Computed values

Q: What does HSE06 give for SrSiN2 (space group Fd-3m)?
A: The calculated minimum direct energy gap is 1.32 eV.
When SrSiN2 (P21/c) is measured, the optical gap is 4.2 eV (roughly, at an unstated temperature).

Task: estimate the r2SCAN result for inverse Heusler Mn2NiGa (space group F-43m).
Answer: shear modulus G 35 GPa and modulus of elasticity 95 GPa

Q: What does r2SCAN give for Hf3Pd4Sn4 (space group P-43m)?
A: The formation energy from the elements is -0.48 eV per atom.

Task: estimate the HISS result for Rb2HgZnF6 (space group Fm-3m).
Answer: HISS-predicted energy gap 4.73 eV and calculated smallest vertical gap relative to the band gap Eg, both from HISS 0.00 eV

Q: What does r2SCAN+rVV10 give for CsNaVSe3 (space group Cmcm) (remark: the magnetic order is undecided)?
A: The largest atomic magnetic moment is 1.11 μ_B, the μ_0M_s is 0.07 T and the energy change from FM to the most stable non-FM ordering is 0.0 meV per magnetic atom.

Q: What does r2SCAN+rVV10 give for Rb5SbO4F2 (space group Amm2)?
A: The volume is 22.2 Å³ per atom.

Q: What does r2SCAN give for Fe2VF6 (space group P42/mnm)?
A: The volume is 12.1 Å³ per atom.

Q: What does r2SCAN give for SrEuNb2O6 (space group Fm-3m)?
A: The incompressibility is 192 GPa.

Task: estimate the r2SCAN+rVV10 result for Na3P7 (trisodium heptaphosphide) (space group R3c).
Answer: formation energy from the elements -0.36 eV per atom

Task: estimate the r2SCAN+rVV10 result for Mg3Sb2 (space group P-3m1).
Answer: volume 25.9 Å³ per atom
When it is measured, the volume is 26.18 Å³/atom (diffraction).

Q: What does HSE06 give for LiGaGe-type lithium zinc antimonide?
A: The calculated energy band gap is 1.01 eV.

Q: What does r2SCAN give for Sr2Rh2Sn (space group Fdd2)?
A: The volume is 25.1 Å³ per atom.